DFT results

| formula | space group | case | functional | remark | result | lab value |
|---|---|---|---|---|---|---|
| CuRuAl$_2$ | Fm$\bar{3}$m | at the lattice parameters of Ti$_2$RuCu | HSE06 hybrid DFT | - | average DOS within approximately ±0.2 eV of the Fermi level 0.349 states/eV per atom; average Fermi velocity 8.145 10⁵ m/s | - |
| In$_4$CuAu | P4/mmm | - | HSE06 hybrid DFT | - | min. optical phonon freq. at Γ (imag. as negative) 66.29 cm^-1 | - |
| GaAlInAs$_2$Sb | Cm | - | HSE06 hybrid DFT | doubtful: the gap is so narrow that the bands may be inverted | direction-averaged hole mass m$_h$ (harmonic mean) 0.106 mₑ | - |
| zinc tungstate | I4$_1$/a | - | r2SCAN meta-GGA | without LO-TO splitting | highest phonon wavenumber at q = 0 (without LO–TO splitting) 900 cm^-1 | ZnWO4 (wolframite, monoclinic, P2/c): highest zone-centre phonon 908 cm⁻¹ (powder, 300 K, Raman scattering) |
| L12 InPt$_3$ | Pm$\bar{3}$m | +1.2% uniaxial strain parallel to [001] | GGA-PBEsol | - | average DOS within approximately ±0.2 eV of the Fermi level 0.757 states/eV per atom; average Fermi velocity 3.916 10⁵ m/s; E$_{strain}$ 1.270 meV per atom; uniaxial stress σ (positive in tension) 2.059 GPa | - |
| barium triselenide | P$\bar{4}$2$_1$m | +1.2% uniaxial strain parallel to [100] | r2SCAN meta-GGA | - | volume 29.1 Å³ per atom | unstrained BaSe3 (P-421m): volume 28.15 Å³/atom (diffraction) |
| Cd4SnSiO8 | I-4 | - | GGA-PBEsol | - | volume 14.6 Å³ per atom | - |
| half-Heusler PdScSb | - | (001) plane strained biaxially by +1% | GGA-PBEsol | - | volume 21.0 Å³ per atom | - |
| PbB2Se2S2 | C2 | - | r2SCAN meta-GGA | - | direction-averaged optical dielectric constant 7.792; long-wavelength refractive index n$_∞$ averaged over polarisation directions 2.791 | - |
| PdRbCsCl$_4$ | Pmmm | - | WC | without LO-TO splitting | highest phonon wavenumber at q = 0 (without LO–TO splitting) 327 cm^-1 | - |
| MoRe$_2$TaP$_4$ | P3m1 | - | SCAN | - | E$_{form}$ -0.40 eV atom⁻¹ | - |
| TlAgTe | Cmcm | - | WC | - | calculated minimum direct energy gap 0.419 eV | - |
| Sc$_2$Se$_2$Te | Immm | - | DFT-LDA | - | volume 24.9 Å³ per atom | - |
| SrLaAg2Pb2 | P-3m1 | - | GGA-PBEsol | - | average DOS within approximately ±0.2 eV of the Fermi level 0.440 states/eV per atom; Hill shear modulus 26.54 GPa; VRH-averaged elastic modulus E 66.50 GPa; elastic stiffness coefficient c$_{11}$ 105.0 GPa; elastic stiffness coefficient c$_{12}$ 28.94 GPa; elastic stiffness coefficient c$_{13}$ 27.45 GPa | - |
| Be$_2$Pb$_4$S$_3$Se$_3$ | C2/m | - | MACE-MPA-0 (machine-learned potential) | without LO-TO splitting | highest phonon wavenumber at q = 0 (without LO–TO splitting) 531 cm^-1 | - |
| Cu$_2$CdMgO$_4$ | R3m | - | TASK | - | total magnetic moment per atom 0.25 μ_B/atom | - |
| Cu2SiS3 | Imm2 | -0.75% biaxial strain in the (010) plane | r2SCAN meta-GGA | - | E$_{strain}$ 1.017 meV per atom; direction-averaged in-plane stress σ$_{ip}$ (positive for tension) -1.256 GPa | - |
| AgRbF$_2$ | R$\bar{3}$m | - | SevenNet-l3i5 (machine-learned potential) | - | volume 27.5 Å³ per atom | - |
| LiIBr₂ | R3̄m | - | r2SCAN meta-GGA | - | E$_{form}$ -1.01 eV atom⁻¹ | - |
| AgCa$_2$LiBr$_6$ | R3 | +4.5% strain along [1$\bar{1}$00], no Poisson relaxation | r2SCAN meta-GGA | without LO-TO splitting | highest phonon wavenumber at q = 0 (without LO–TO splitting) 213 cm^-1 | - |
| CsCl-type AlPd | - | (001) plane strained biaxially by +2.4% | DFT-LDA | doubtful: the k-mesh, or the interpolation on it, may be too coarse; without LO-TO splitting | highest phonon wavenumber at q = 0 (without LO–TO splitting) 234 cm^-1 | - |
| HfZrSe$_4$ | C2/m | - | rVV10 | - | E$_{form}$ -1.30 eV atom⁻¹ | - |
| Al$_2$Mn$_2$YC | P4/mmm | - | PBEsol+DMFT | - | largest persistent d-electron local moment in the paramagnet 0.822 Bohr magnetons; largest instantaneous d-electron local moment 2.043 Bohr magnetons; mass enhancement m*/m 2.034 | - |
| BiNbLu$_2$O$_8$ | C2 | - | GGA-PBEsol | - | average electron effective mass 1.16 mₑ | - |
| TiNb$_3$CN$_2$ | Imm2 | - | MS-B86bl | doubtful: it includes the strain energy of another functional's geometry | E$_{form}$ -0.88 eV atom⁻¹ | - |
| CaMgTe$_2$ | P4/mmm | - | GLLB-SC | - | average electron effective mass 0.26 mₑ | - |
| BaKSb | P6$_3$/mmc | - | r2SCAN meta-GGA | - | min. optical phonon freq. at Γ (imag. as negative) -32.23 cm^-1 | - |
| Al$_3$Cu$_6$Sr$_2$Ba | C2/m | - | r2SCAN+D3(BJ)-ATM | - | calculated E$_{gap}$ 0.00 eV | - |
| Co4Ni2Pt3 | C2/m | - | optB86b-vdW | - | total magnetic moment per atom 1.01 μ_B/atom | - |
| CuCs$_3$F$_6$ | P$\bar{1}$ | at a pressure of 4 GPa | GGA-PBEsol | - | maximum local spin moment 1.116 Bohr magnetons | - |
| In3AlP4 | Pmm2 | - | HSE06 hybrid DFT | - | a 4.093 Å; b-axis lattice constant 8.193 Å; unit-cell parameter c 5.786 Å; calculated density 4.239 g cm⁻³; average nearest-neighbour interatomic distance 2.461 Å; average nearest-neighbor distance around P (CN = 4) 2.509 Å | - |
| Ti4N | Pm-3m | - | r2SCAN meta-GGA | - | average DOS within approximately ±0.2 eV of the Fermi level 0.923 states/eV per atom; free-carrier plasma energy averaged over all directions 3.518 eV; product of resistivity and electron mean free path, averaged over directions 11.27 10⁻¹⁶ Ω m² | - |